Calculated properties

Q: What does PBEsol give for Yb2ScInO (ytterbium scandium indium oxide) (P4/mmm, #123)?
A: The volume is 19.6 Å³/atom.

Task: estimate the CHGNet 0.3.0 (machine-learned potential) result for In4P2AsSb (P3m1, #156) (pressurized to 1 GPa).
Answer: volume 28.5 Å³/atom

Q: What does PBEsol give for Cd3Te2Se (Cmc21, #36)?
A: The volume is 32.0 Å³/atom.

Q: What does rVV10 give for SrAu2AgGe (strontium gold silver germanide) (Imm2, #44)?
A: The volume is 23.5 Å³/atom.

Q: What does SevenNet-l3i5 (machine-learned potential) give for KHg2AlS4 (potassium mercury aluminum sulfide) (I222, #23) (pressurized to 1 GPa)?
A: The volume is 26.3 Å³/atom.

Q: What does PBEsol give for BeTe (beryllium telluride) (P42/mnm, #136) (-1% strain applied along the [110] axis)?
A: The volume is 23.0 Å³/atom.

Q: What does MACE-MPA-0 (machine-learned potential) give for Hf3Rh6Zn2Ga (Immm)?
A: The volume is 15.4 Å³/atom.

Q: What does HSE03+SOC give for AgCu2Al3 intermetallic (P-3m1, #164)?
A: The volume is 14.5 Å³/atom.

Task: estimate the r2SCAN-L result for SiSn (P-6m2, #187) (pressurized to 3 GPa).
Answer: volume 26.0 Å³/atom

Task: estimate the r²SCAN result for Ag2NaInI4 (silver sodium indium iodide) (P2/m, #10).
Answer: volume 33.2 Å³/atom

Task: estimate the LDA result for GaBNSb (Pmc21, #26).
Answer: volume 15.7 Å³/atom

Task: estimate the PBEsol result for Sr3Zn3BiAs2H3 (R3).
Answer: volume 19.2 Å³/atom

Q: What does PBEsol give for Ir7Cu intermetallic (Fm-3m, #225)?
A: The volume is 13.8 Å³/atom.

Task: estimate the r²SCAN result for InAl2As3 (Imm2).
Answer: volume 24.5 Å³/atom

Task: estimate the PBEsol result for CaBi2S3O (Cm, #8).
Answer: volume 24.2 Å³/atom

Task: estimate the r2SCAN+SOC result for CdY2Ag intermetallic (P4/mmm, #123).
Answer: volume 24.9 Å³/atom

Task: estimate the LDA result for Ca3N2 (tricalcium dinitride) (P-3m1, #164).
Answer: volume 16.2 Å³/atom

Task: estimate the GFN1-xTB (tight binding) result for anatase titanium(IV) oxide (I41/amd, #141) ((100) in-plane biaxial strain of -1%).
Answer: volume 10.1 Å³/atom
Experimentally, unstrained TiO2 (I41/amd) has a volume of 11.17 Å³/atom (diffraction).

Task: estimate the PBEsol result for HfZr2SiC4 (P3m1, #156).
Answer: volume 14.5 Å³/atom

Q: What does PBEsol give for SrSi2-type barium silicide ((001) in-plane biaxial strain of +2.4%)?
A: The volume is 25.3 Å³/atom.
Measurements on unstrained BaSi2 (P-3m1) find a volume of 25.20 Å³/atom (diffraction).

Q: What does r²SCAN give for HfNbN2 (hafnium niobium nitride) (Pmma, #51)?
A: The volume is 11.1 Å³/atom.

Q: What does SevenNet-l3i5 (machine-learned potential) give for MgBeSi2As4 (I-4, #82)?
A: The volume is 21.6 Å³/atom.

Q: What does r²SCAN give for Ru2Pt3Ag (P4/mmm)?
A: The volume is 15.0 Å³/atom.

Task: estimate the PBEsol result for Ba4Sr2Te3S3 (Cm, #8).
Answer: volume 34.8 Å³/atom